DFT results

PBE run on WNbTe4, sheet, +4% biaxial strain in its plane finished: N(E) within ~0.2 eV of EF = 0.640 states/eV per atom
rSCAN run on rhombohedral Ru₂PtAgAl₄ (R-3m) finished: N(E) within ~0.2 eV of EF = 0.561 states/eV per atom
optB88-vdW run on VNb2TaC4 (R3m) finished: N(E) within ~0.2 eV of EF = 0.405 states/eV per atom
PBE run on AgGaSi (F-43m) finished: N(E) within ~0.2 eV of EF = 0.295 states/eV per atom, average electron speed at the Fermi level = 9.256 10⁵ m/s, c11 = 82.53 GPa, c12 = 63.63 GPa, c44 = 0.11 GPa, G_VRH = 3.54 GPa
rev-vdW-DF2 run on GeSe (P63/mmc) finished: N(E) within ~0.2 eV of EF = 0.137 states/eV per atom, ΔE relative to R3m = 84.69 meV/atom
PBEsol run on TiWS₂Se₂, atomically thin sheet finished: N(E) within ~0.2 eV of EF = 0.591 states/eV per atom
PBE run on hexagonal close-packed Lu, at 6 GPa finished: N(E) within ~0.2 eV of EF = 1.544 states/eV per atom
GFN1-xTB (tight binding) run on monoclinic NiTi₂S₂Se₂ (Cm), -3% uniaxial strain along [100], other dimensions held (remark: doubtful: it relaxed to a cell whose proportions differ from the given one's by over 8%) finished: N(E) within ~0.2 eV of EF = 1.690 states/eV per atom, E_strained − E_unstrained = 3.982 meV/atom, longitudinal stress in uniaxial tension (+) or compression (−) = -3.229 GPa
PBE run on cubic LaFeO₃ (Pm-3m) finished: N(E) within ~0.2 eV of EF = 0.445 states/eV per atom, spin polarization near EF = -56.05 %, largest single-site spin moment (m_max) = 2.742 μ_B [measured: LaFeO3 (orthorhombic perovskite, Pnma): ordered moment 3.9 μB (for Fe)]
PBE run on orthorhombic HfTi₂NbSi₄ (Pmmm), -2.4% biaxial strain in the (001) plane finished: N(E) within ~0.2 eV of EF = 0.561 states/eV per atom, E_strained − E_unstrained = 8.991 meV/atom, mean in-plane stress (negative in compression) = -3.795 GPa
PBEsol run on rutile IrO₂, -3% uniaxial strain along [001] finished: N(E) within ~0.2 eV of EF = 0.470 states/eV per atom, E_strained − E_unstrained = 15.04 meV/atom, longitudinal stress in uniaxial tension (+) or compression (−) = -14.61 GPa
PBE run on cubic MoPtSi (F-43m) finished: N(E) within ~0.2 eV of EF = 1.323 states/eV per atom, average electron speed at the Fermi level = 2.372 10⁵ m/s
PBE run on cubic NbC (F-43m) finished: N(E) within ~0.2 eV of EF = 0.488 states/eV per atom, average electron speed at the Fermi level = 5.417 10⁵ m/s
r²SCAN run on PdPt3 (Pm-3m) finished: N(E) within ~0.2 eV of EF = 1.690 states/eV per atom, average electron speed at the Fermi level = 3.110 10⁵ m/s, G_VRH = 60.17 GPa, Hill-averaged Young's modulus = 167.2 GPa, c11 = 307.2 GPa, c12 = 224.0 GPa
LDA run on tetragonal ZrAl₈ (I4/mmm) finished: N(E) within ~0.2 eV of EF = 0.485 states/eV per atom
r²SCAN run on B2 TiRu (Pm-3m), -2.4% uniaxial strain along [110] finished: N(E) within ~0.2 eV of EF = 0.224 states/eV per atom, average electron speed at the Fermi level = 7.520 10⁵ m/s, E_strained − E_unstrained = 7.517 meV/atom, longitudinal stress in uniaxial tension (+) or compression (−) = -6.600 GPa
PBEsol run on monoclinic Co₅Ni (P2/m), -0.75% biaxial strain in the (001) plane finished: N(E) within ~0.2 eV of EF = 1.083 states/eV per atom, spin polarization near EF = -71.83 %, largest single-site spin moment (m_max) = 1.638 μ_B, mean in-plane stress (negative in compression) = -4.077 GPa
r2SCAN+rVV10 run on orthorhombic Ba₂CdGeO₅ (Pmm2) finished: N(E) within ~0.2 eV of EF = 0.148 states/eV per atom
PBEsol run on D03 Fe₃Si finished: N(E) within ~0.2 eV of EF = 0.837 states/eV per atom, average electron speed at the Fermi level = 2.203 10⁵ m/s, spin polarization near EF = 5.39 %, largest single-site spin moment (m_max) = 2.446 μ_B [measured: ordered moment 1.35 μB (DO3 ordered, for Fe, polarized neutron diffraction)]
PBE run on rhombohedral Cr₂CO (R-3m), on the lattice of V2CO finished: N(E) within ~0.2 eV of EF = 0.943 states/eV per atom, average electron speed at the Fermi level = 1.924 10⁵ m/s, spin polarization near EF = 65.94 %, largest single-site spin moment (m_max) = 1.629 μ_B
PBE run on rhombohedral W₂Si₃C₅ (R3m), -1% uniaxial strain along [0001] finished: N(E) within ~0.2 eV of EF = 0.282 states/eV per atom
PBE run on rhombohedral Co₂CuAl₂ (R-3m), -3.6% biaxial strain in the (0001) plane finished: N(E) within ~0.2 eV of EF = 1.118 states/eV per atom, spin polarization near EF = -55.47 %, largest single-site spin moment (m_max) = 1.263 μ_B
PBE+D3(BJ) run on monoclinic ordered Nb₀.₅Ta₀.₅S₂ (P2/m), at 1 GPa finished: N(E) within ~0.2 eV of EF = 0.494 states/eV per atom
revTPSS run on Ga4NAs3 (Cmmm), at 12 GPa finished: N(E) within ~0.2 eV of EF = 0.331 states/eV per atom